Calculated properties

galena (PbS) (space group Fm-3m) by BLYP -> electronic part of the relative permittivity (ε$_{el}$) 14.1; vs lab value: electronic permittivity 18.4 (rock-salt)
fluorite cadmium(II) fluoride by PBE0 -> electronic part of the relative permittivity (ε$_{el}$) 2.50; vs lab value: electronic permittivity 2.4 (fluorite)
CuS$_{4}$V$_{2}$ (space group No. 227) by PBEsol -> volume per atom 16.1 A^3/atom
CsCl-type OsTi by SCAN -> heat of formation -0.89 eV/atom
CrB-type HfPt by revPBE -> volume per atom 19.2 A^3/atom; vs lab value: HfPt (Pm-3m): volume 16.85 Å³/atom (diffraction)
O$_{21}$Se$_{6}$Sr$_{4}$V$_{2}$ (space group No. 43) by SCAN -> a 12.110 angstrom, lattice constant b 25.185 angstrom, lattice parameter c 12.805 angstrom; vs lab value: a = 12.158, b = 25.161 Å (single crystal, 296 K, single-crystal X-ray diffraction, on the paper's own axes)
cubic BaZrO3 (space group Pm-3m) by rVV10 -> heat of formation -3.53 eV/atom; vs lab value: formation enthalpy -1780 kJ/mol (298 K, Barin's thermochemical tables)
auricupride (AuCu$_{3}$) by PBE0 -> heat of formation -0.07 eV/atom; vs lab value: formation enthalpy -29 kJ/mol, or -0.074 eV/atom (320 K)
Co$_{2}$FeSi (space group No. 225) by PBE+D3 -> a 5.566 angstrom; vs lab value: a = 5.64 Å (Heusler)
gadolinium manganite (space group No. 62) by rVV10 -> local spin moment on Gd 6.79 Bohr magnetons, local spin moment on Mn 2.95 Bohr magnetons
chalcopyrite silver indium diselenide (space group No. 122) by r2SCAN0 -> calculated minimum direct band gap 1.88 eV; vs lab value: band gap 1.24 eV (chalcopyrite, direct)
cubic thallium(I) iodide by vdW-DF-cx -> volume per atom 35.9 A^3/atom; vs lab value: volume 36.99 Å³/atom (diffraction)
indium(III) nitride by revPBE+D3 -> aggregate shear modulus 50.8 GPa, E$_{iso}$ 135 GPa, isotropic transverse contraction ratio 0.324, elastic modulus C$_{11}$ 202 GPa, elastic modulus C$_{12}$ 100 GPa, elastic modulus C$_{13}$ 82.9 GPa; vs lab value: C12 104 GPa (298 K); InN (P63mc): C11 225 GPa (film, grazing-incidence inelastic x-ray scattering), C13 108 GPa (film, grazing-incidence inelastic x-ray scattering)
211 MAX phase chromium aluminum carbide by RPBE -> bulk elastic modulus 164 GPa; vs lab value: bulk modulus 138 GPa (sound velocities)
karrooite (magnesium dititanate), single point on the r2SCAN geometry by DD-r2SCANH -> calculated minimum direct band gap 5.26 eV; vs lab value: band gap 3.6 eV (298 K)
Cu$_{2}$Y (space group No. 74) by r2SCAN0 -> heat of formation -0.20 eV/atom